Relaxed structures from a DFT study of interstitial Cu in AlSb (F-43m)

They can include metastable forms, forms that only their symmetry keeps from distorting, and reference structures, such as a clean host or a free molecule. Many lattices were held, and may come from another functional.

A supercell with the defect (32 Al, 1 Cu and 32 Sb atoms, charge +1), relaxed in r2SCAN:
65
Lattice="0 12.3673 0 -12.3673 0 0 0 0 12.3673" pbc="T T T"
Al -6.141 0.022 0.023
Al -0.035 0.023 0.024
Al -9.295 3.129 0.021
Al -3.103 3.104 0.009
Al -0.011 6.193 0.008
Al -9.302 9.227 0.024
Sb -10.815 1.543 1.538
Sb -4.603 7.704 1.515
Sb -4.651 1.581 1.577
Sb -1.548 4.639 1.55
Sb -7.735 4.659 1.555
Sb -10.858 7.737 1.581
Sb -7.729 10.815 1.616
Sb -1.563 10.831 1.562
Al -9.297 0.029 3.129
Al -3.109 0.006 3.098
Al -6.2 3.124 3.117
Al -0.002 3.086 3.083
Al -9.289 6.186 3.099
Al -3.08 6.183 3.105
Al -6.123 9.205 3.09
Al -0.021 9.299 3.12
Sb -1.545 1.542 4.628
Sb -10.829 4.626 4.632
Sb -7.727 7.724 4.629
Sb -4.649 10.813 4.63
Sb -7.734 1.564 4.656
Sb -4.635 4.655 4.653
Sb -1.553 7.738 4.657
Sb -10.829 10.833 4.659
Al -0.011 0.008 6.193
Al -9.286 3.1 6.194
Al -3.077 3.099 6.171
Al -6.183 6.192 6.197
Al -0.003 6.174 6.176
Al -9.263 9.282 6.17
Al -3.105 9.277 6.195
Al -6.191 12.363 6.173
Sb -4.604 1.516 7.698
Sb -10.854 1.576 7.74
Sb -7.728 4.631 7.737
Sb -1.551 4.644 7.731
Sb -10.784 7.702 7.7
Sb -4.654 7.746 7.747
Sb -7.731 10.825 7.73
Sb -1.543 10.817 7.736
Al -9.3 0.014 9.227
Al -6.12 3.088 9.207
Al -0.004 9.205 9.206
Al -3.076 0.001 9.286
Al -0.017 3.119 9.299
Al -9.261 6.181 9.287
Al -3.102 6.186 9.268
Al -6.189 9.295 9.292
Sb -7.727 1.61 10.812
Sb -1.559 1.564 10.834
Sb -4.645 4.629 10.813
Sb -10.827 4.662 10.831
Sb -7.727 7.739 10.833
Sb -1.544 7.727 10.812
Sb -10.897 10.809 10.815
Sb -4.631 10.835 10.832
Cu -8.527 11.607 11.611
Al -6.185 6.176 12.36
Al -3.075 9.285 12.359

A supercell with the defect (108 Al, 1 Cu and 108 Sb atoms, charge +1), relaxed in r2SCAN:
217
Lattice="0 18.5509 0 -18.5509 0 0 0 0 18.5509" pbc="T T T"
Al -12.311 0.009 0.007
Al -6.175 0.009 0.002
Al -0.034 0.025 0.033
Al -15.484 3.128 0.027
Al -9.267 3.093 0.001
Al -3.103 3.11 0.017
Al -6.189 6.191 0.014
Al -0.008 6.204 0.015
Al -15.46 9.274 0
Al -3.097 9.286 0.012
Al -0.003 12.362 0.003
Al -15.475 15.397 0.009
Al -3.097 15.467 0.006
Sb -10.823 7.72 1.533
Sb -13.914 10.819 1.543
Sb -7.721 10.807 1.531
Sb -10.79 13.89 1.51
Sb -4.639 13.916 1.546
Sb -7.723 17.018 1.544
Sb -17.015 1.559 1.559
Sb -10.824 1.571 1.568
Sb -4.646 1.56 1.559
Sb -7.738 4.645 1.558
Sb -13.918 4.658 1.557
Sb -1.552 4.655 1.558
Sb -17.011 7.747 1.558
Sb -4.641 7.74 1.557
Sb -1.554 10.834 1.56
Sb -17.033 13.912 1.575
Sb -13.912 16.997 1.606
Sb -1.565 17.012 1.567
Al -15.487 0.026 3.127
Al -9.271 0.004 3.093
Al -3.105 0.018 3.11
Al -12.383 3.113 3.11
Al -6.191 3.104 3.105
Al -0.012 3.114 3.11
Al -15.467 6.204 3.104
Al -9.284 6.19 3.099
Al -3.098 6.197 3.106
Al -12.365 9.268 3.081
Al -6.184 9.282 3.102
Al -0.009 9.287 3.104
Al -9.259 12.35 3.08
Al -15.463 12.356 3.092
Al -3.1 12.378 3.105
Al -12.308 15.39 3.091
Al -6.179 15.468 3.09
Al -0.021 15.474 3.117
Sb -7.74 1.556 4.646
Sb -17.009 4.654 4.648
Sb -4.643 4.65 4.65
Sb -13.916 7.745 4.644
Sb -7.731 7.732 4.64
Sb -10.817 10.814 4.62
Sb -13.919 13.908 4.626
Sb -7.725 13.908 4.621
Sb -10.827 17.002 4.621
Sb -4.647 17.016 4.648
Sb -13.922 1.56 4.654
Sb -1.552 1.561 4.651
Sb -10.831 4.652 4.652
Sb -1.554 7.743 4.652
Sb -17.016 10.832 4.65
Sb -4.644 10.832 4.65
Sb -1.561 13.923 4.658
Sb -17.019 17.012 4.66
Al -6.193 0.008 6.189
Al -0.01 0.018 6.201
Al -15.469 3.109 6.199
Al -9.285 3.1 6.19
Al -3.097 3.107 6.195
Al -12.374 6.201 6.195
Al -6.187 6.194 6.193
Al -0.01 6.193 6.193
Al -15.466 9.282 6.189
Al -9.274 9.28 6.18
Al -3.1 9.287 6.197
Al -12.364 12.355 6.169
Al -6.186 12.378 6.191
Al -0.01 12.375 6.195
Al -9.276 15.447 6.165
Al -15.457 15.459 6.183
Al -3.102 15.476 6.199
Al -12.375 18.543 6.176
Sb -10.827 1.534 7.719
Sb -4.638 1.548 7.731
Sb -17.012 1.56 7.744
Sb -13.917 4.648 7.74
Sb -7.731 4.639 7.731
Sb -1.552 4.649 7.744
Sb -17.007 7.731 7.733
Sb -10.819 7.743 7.733
Sb -4.642 7.737 7.742
Sb -13.911 10.821 7.727
Sb -7.729 10.822 7.728
Sb -1.552 10.828 7.743
Sb -17.003 13.916 7.729
Sb -10.82 13.902 7.711
Sb -4.644 13.924 7.741
Sb -13.914 17.003 7.728
Sb -7.737 16.994 7.716
Sb -1.551 17.018 7.743
Al -15.461 0.003 9.271
Al -3.096 0.01 9.286
Al -12.368 3.086 9.265
Al -6.181 3.095 9.273
Al -0.009 3.102 9.29
Al -15.469 6.183 9.283
Al -9.275 6.188 9.272
Al -3.096 6.193 9.288
Al -12.369 9.277 9.279
Al -6.188 9.281 9.28
Al -0.005 9.271 9.277
Al -15.458 12.364 9.269
Al -9.279 12.361 9.268
Al -3.097 12.375 9.281
Al -12.361 15.448 9.257
Al -18.548 15.465 9.271
Al -6.193 15.462 9.28
Al -9.275 18.542 9.262
Sb -13.913 1.544 10.818
Sb -7.719 1.531 10.805
Sb -1.553 1.554 10.838
Sb -17.013 4.642 10.838
Sb -10.815 4.624 10.807
Sb -4.638 4.637 10.825
Sb -13.909 7.716 10.82
Sb -7.729 7.728 10.822
Sb -1.547 7.734 10.835
Sb -16.996 10.808 10.811
Sb -10.82 10.819 10.822
Sb -4.637 10.822 10.823
Sb -13.902 13.904 10.808
Sb -7.733 13.901 10.817
Sb -1.533 13.913 10.817
Sb -17.003 17.009 10.82
Sb -10.816 16.989 10.805
Sb -4.637 17.003 10.823
Al -9.256 3.086 12.341
Al -15.45 15.454 12.342
Al -12.36 18.541 12.341
Al -6.177 -0.001 12.367
Al 0 0 12.365
Al -15.456 3.091 12.363
Al -3.099 3.098 12.383
Al -12.356 6.169 12.356
Al -6.181 6.185 12.366
Al -0.008 6.186 12.382
Al -15.455 9.264 12.362
Al -9.273 9.272 12.364
Al -3.095 9.28 12.373
Al -18.547 12.35 12.352
Al -12.364 12.363 12.365
Al -6.184 12.362 12.365
Al -9.273 15.45 12.36
Al -3.085 15.454 12.359
Sb -10.791 1.518 13.88
Sb -4.636 1.541 13.926
Sb -17.027 1.57 13.918
Sb -13.913 4.633 13.912
Sb -7.721 4.624 13.902
Sb -1.558 4.647 13.931
Sb -17.004 7.729 13.917
Sb -10.815 7.712 13.903
Sb -4.639 7.731 13.915
Sb -13.905 10.805 13.904
Sb -7.729 10.818 13.911
Sb -1.541 10.822 13.914
Sb -16.978 13.89 13.887
Sb -10.821 13.911 13.912
Sb -4.627 13.905 13.903
Sb -13.905 16.996 13.897
Sb -7.719 16.991 13.902
Sb -1.544 17.007 13.915
Al -15.47 0.005 15.402
Al -12.304 3.095 15.389
Al -9.269 6.168 15.445
Al -12.359 9.259 15.447
Al -0.015 15.393 15.397
Al -6.168 15.453 15.448
Al -9.251 18.543 15.45
Al -3.09 -0.001 15.469
Al -6.178 3.095 15.465
Al -0.015 3.111 15.481
Al -15.456 6.187 15.461
Al -3.1 6.196 15.475
Al -6.185 9.274 15.458
Al -0.001 9.275 15.462
Al -15.453 12.343 15.451
Al -9.273 12.364 15.454
Al -3.087 12.365 15.458
Al -12.366 15.454 15.456
Sb -7.727 1.545 17.006
Sb -13.907 1.609 16.997
Sb -1.561 1.559 17.019
Sb -10.82 4.622 17
Sb -4.646 4.648 17.019
Sb -17.014 4.659 17.014
Sb -13.912 7.73 17.003
Sb -7.73 7.715 16.995
Sb -1.552 7.744 17.017
Sb -17.006 10.82 17.007
Sb -10.815 10.806 16.991
Sb -4.636 10.821 17.003
Sb -13.909 13.895 16.997
Sb -7.716 13.908 16.991
Sb -1.546 13.917 17.017
Sb -17.075 16.994 17.001
Sb -10.807 16.999 16.993
Sb -4.639 17.005 17.006
Cu -14.7 17.787 17.784
Al -12.37 6.179 18.54
Al -9.271 9.263 18.54
Al -12.36 12.344 18.54
Al -6.178 12.366 18.547
Al -9.246 15.462 18.539

A supercell with the defect (32 Al, 1 Cu and 32 Sb atoms, charge +1), relaxed in HSE06 with r2SCAN's correction to the forces for the k-mesh:
65
Lattice="0 12.3073 0 -12.3073 0 0 0 0 12.3073" pbc="T T T"
Al -6.092 0.03 0.03
Al -0.032 0.022 0.021
Al -9.249 3.107 0.019
Al -3.084 3.092 0.006
Al -0.012 6.159 0.008
Al -9.264 9.167 0.032
Sb -10.763 1.533 1.535
Sb -7.701 4.632 1.548
Sb -1.539 4.615 1.547
Sb -4.586 7.664 1.51
Sb -1.555 10.777 1.548
Sb -4.617 1.578 1.575
Sb -10.81 7.692 1.58
Sb -7.683 10.758 1.608
Al -9.247 0.022 3.109
Al -3.085 0.006 3.086
Al -12.305 3.074 3.072
Al -6.171 3.107 3.101
Al -9.239 6.158 3.088
Al -3.067 6.151 3.089
Al -6.088 9.165 3.081
Al -0.025 9.255 3.103
Sb -1.534 1.538 4.609
Sb -7.697 1.552 4.631
Sb -10.775 4.611 4.613
Sb -4.614 4.628 4.629
Sb -7.686 7.691 4.611
Sb -1.549 7.7 4.631
Sb -10.775 10.777 4.632
Sb -4.623 10.768 4.613
Al -3.066 3.081 6.143
Al -0.008 6.146 6.145
Al -9.222 9.235 6.142
Al -6.163 12.304 6.146
Al -0.009 0.006 6.159
Al -9.235 3.09 6.159
Al -6.15 6.163 6.165
Al -3.088 9.234 6.164
Sb -4.585 1.508 7.665
Sb -10.808 1.579 7.692
Sb -7.686 4.611 7.697
Sb -1.549 4.623 7.693
Sb -10.738 7.662 7.664
Sb -4.632 7.711 7.709
Sb -7.702 10.776 7.693
Sb -1.533 10.765 7.697
Al -9.264 0.031 9.168
Al -6.086 3.081 9.165
Al -9.222 6.145 9.239
Al -3.086 6.163 9.225
Al -6.167 9.249 9.245
Al -0.004 9.162 9.163
Al -3.063 12.304 9.24
Al -0.023 3.105 9.252
Sb -7.682 1.606 10.757
Sb -1.553 1.553 10.779
Sb -10.778 4.633 10.779
Sb -4.62 4.615 10.764
Sb -7.698 7.695 10.777
Sb -1.534 7.691 10.763
Sb -10.843 10.757 10.759
Sb -4.612 10.777 10.777
Cu -8.478 11.545 11.547
Al -6.161 6.146 12.302
Al -3.064 9.236 12.3

A supercell with the defect (32 Al, 1 Cu and 32 Sb atoms, charge +1), relaxed in PBEsol with r2SCAN's correction to the forces for the k-mesh:
65
Lattice="0 12.3379 0 -12.3379 0 0 0 0 12.3379" pbc="T T T"
Al -6.131 0.021 0.027
Al -0.034 0.024 0.019
Al -9.274 3.121 0.02
Al -3.095 3.096 0.011
Al -0.013 6.173 0.015
Al -9.281 9.206 0.024
Sb -10.784 1.531 1.532
Sb -7.719 4.652 1.549
Sb -4.589 7.679 1.504
Sb -4.642 1.58 1.576
Sb -1.542 4.619 1.556
Sb -10.836 7.719 1.58
Sb -7.708 10.782 1.615
Sb -1.561 10.81 1.554
Al -9.27 0.025 3.121
Al -3.104 0.007 3.091
Al -12.334 3.068 3.078
Al -6.187 3.123 3.107
Al -9.269 6.173 3.093
Al -3.07 6.169 3.098
Al -6.104 9.173 3.081
Al -0.024 9.284 3.11
Sb -1.541 1.533 4.621
Sb -7.713 1.563 4.641
Sb -10.803 4.613 4.621
Sb -4.624 4.646 4.641
Sb -7.709 7.703 4.622
Sb -1.55 7.725 4.643
Sb -10.802 10.807 4.647
Sb -4.64 10.785 4.617
Al -0.009 0.005 6.183
Al -9.261 3.092 6.18
Al -3.068 3.094 6.154
Al -6.167 6.177 6.185
Al -0.002 6.163 6.155
Al -9.237 9.265 6.157
Al -3.098 9.257 6.182
Al -6.176 12.335 6.154
Sb -4.586 1.507 7.675
Sb -10.834 1.579 7.722
Sb -7.704 4.614 7.721
Sb -1.551 4.643 7.708
Sb -10.753 7.679 7.677
Sb -4.648 7.733 7.731
Sb -7.719 10.814 7.714
Sb -1.534 10.786 7.723
Al -9.287 0.022 9.212
Al -6.099 3.072 9.184
Al -3.1 6.176 9.247
Al 0 9.171 9.185
Al -0.022 3.121 9.274
Al -9.235 6.164 9.264
Al -6.181 9.285 9.268
Al -3.065 12.337 9.265
Sb -7.709 1.605 10.789
Sb -1.554 1.565 10.805
Sb -4.634 4.615 10.788
Sb -10.802 4.653 10.804
Sb -7.711 7.727 10.802
Sb -1.54 7.703 10.792
Sb -10.873 10.781 10.789
Sb -4.624 10.813 10.805
Cu -8.506 11.575 11.584
Al -6.175 6.162 12.324
Al -3.069 9.265 12.326
